HSEsol predicts that titanium orthosilicate (TiSiO4) (F-43m) has a calculated band gap of 5.65 eV. GW (G₀W₀@PBEsol) predicts that InAl2P3 (I-4m2) has a calculated band gap of 2.20 eV. rigid-ion Morse (force field) gives GeSi2O6 (C2) (remark: without LO-TO splitting) a highest zone-center phonon frequency of 1048 cm-1. LDA predicts that TaMoCo4 (F-43m) (remark: doubtful: it includes the strain energy of another functional's geometry) has a formation energy of -0.17 eV/atom. PBE predicts that Au2ClBr (P3m1) has a volume of 28.0 Å³/atom. PBEsol gives zirconium disulfide (ZrS2) (P2_1/c) a formation energy of -1.57 eV/atom. Experiment gives ZrS2 (P-3m1) a formation enthalpy of -135.3 kcal/mol (298 K). PET-MAD-S 1.6 (machine-learned potential) predicts that TiWRu2 (P4/mmm) (remark: without LO-TO splitting) has a highest zone-center phonon frequency of 281 cm-1. LDA gives selenium (Se) (C2/m) (at a pressure of 1 GPa) (remark: doubtful: it includes the strain energy of another functional's geometry) an enthalpy relative to the P3221 structure of 64.63 meV/atom. PBE predicts that cubic barium fluoride (remark: doubtful) has a lowest optical phonon at the zone centre (negative if imaginary) of 165.9 cm⁻¹. PBEsol predicts that CuAu-ordered Ga0.5Al0.5N has an energy relative to the C2/m structure of -168.6 meV/atom. GFN1-xTB (tight binding) predicts that ordered Sn0.4Ge0.3Si0.3 (Imm2) (+1.5% [001] uniaxial strain, lateral dimensions fixed) has an energy relative to the unstrained cell of 1.611 meV/atom and a uniaxial stress, positive in tension of 1.296 GPa. PET-OMat-S (machine-learned potential) gives ordered HgS0.2Te0.8 (I4/mmm) a volume of 28.0 Å³/atom. PBE predicts that Pb2ScTaS6 (C2/m) has a lattice constant a of 11.79 Å, a lattice constant b of 6.922 Å, a lattice constant c of 6.984 Å, a density of 5.971 g/cm³, a mean distance to the nearest neighbour of 2.556 Å and a β of the conventional cell of 125.7 °. PBEsol gives IrPtGe2 (Pmn2_1) a volume of 15.7 Å³/atom. EAM (force field) predicts that Fe2Ni5 (R-3m) (under biaxial strain of +0.75% in the (11-20) plane) has an energy relative to the unstrained cell of 1.432 meV/atom and a mean in-plane stress, positive in tension of 2.750 GPa. PBE predicts that Ni2H (R-3m) (AFM stacking of FM (11-20) layers) has a volume of 7.9 Å³/atom. MACE-MPA-0+D3(BJ) (machine-learned potential) gives ordered BaZr0.5Ti0.5O3 (Fm-3m) (initial symmetry R3m) an energy relative to the Fm-3m structure of 0.00 meV/atom. SevenNet-0 (machine-learned potential) predicts that Pt2Sn3 (P6_3/mmc) has a formation energy of -0.53 eV/atom. PET-MAD-S 1.6 (machine-learned potential) gives WMoN2 (P-6m2) (+2% biaxial strain in the (0001) plane, other dimensions held) (remark: without LO-TO splitting) a highest zone-center phonon frequency of 479 cm-1. MACE-MPA-0 (machine-learned potential) gives iridium oxide (IrO2) (P4_2/mnm) (+1% strain applied along the [001] axis) a volume of 11.1 Å³/atom. In the lab, unstrained IrO2 (P42/mnm) shows a volume of 10.68 Å³/atom (diffraction). PET-OMat-S (machine-learned potential) gives a sheet of AlN a mean in-plane Young's modulus of the sheet of 106.7 N/m. SevenNet-0 (machine-learned potential) gives ordered Hf0.25Zr0.75S2 (Amm2) a bulk modulus of 116 GPa. vdW-DF predicts that RhCu3 (Cmme) (constrained to the CoCu3 lattice) has a density of states within about 0.2 eV of the Fermi level of 0.744 states/eV per atom. optB88-vdW predicts that tantalum pentoxide (Ta2O5) (Pmmn) has a volume of 14.0 Å³/atom. As measured, Ta2O5 (Pmmm) has a volume of 12.73 Å³/atom (diffraction). r2SCAN predicts that SrNiOS (Pmmm) (remark: doubtful) has a spin polarisation near the Fermi level of -38.20 % and a largest spin moment on one atom of 1.049 μB. PET-MAD-S 1.6 (machine-learned potential) predicts that Ba2SnTiO6 (Fm-3m) has a volume of 13.4 Å³/atom. HSEsol gives ordered Ta0.25Nb0.75P (Cc) (ordered, space group Cc, 50% unlike pairs) (remark: doubtful: it includes the strain energy of another functional's geometry) an energy relative to the C2 order of 0.102 meV/atom. PBE+D3(BJ) gives antimony selenobromide (SbSeBr) (Pnma) a volume of 28.1 Å³/atom. rev-vdW-DF2 gives AlB3N3P (Imm2) a calculated band gap of 1.17 eV. PBE predicts that a sheet of TaWTe4 (-1.5% biaxial strain in its plane) has a work function of 4.85 eV. PBE predicts that cubic lanthanum aluminate (Pm-3m) has a calculated smallest direct gap of 3.649 eV. In the lab, LaAlO3 (R-3c) shows a band gap of 5.6 eV (single crystal, optical measurement). PBEsol predicts that V2CN (P-3m1) (in the ferromagnetic phase) has a calculated band gap of 0.00 eV.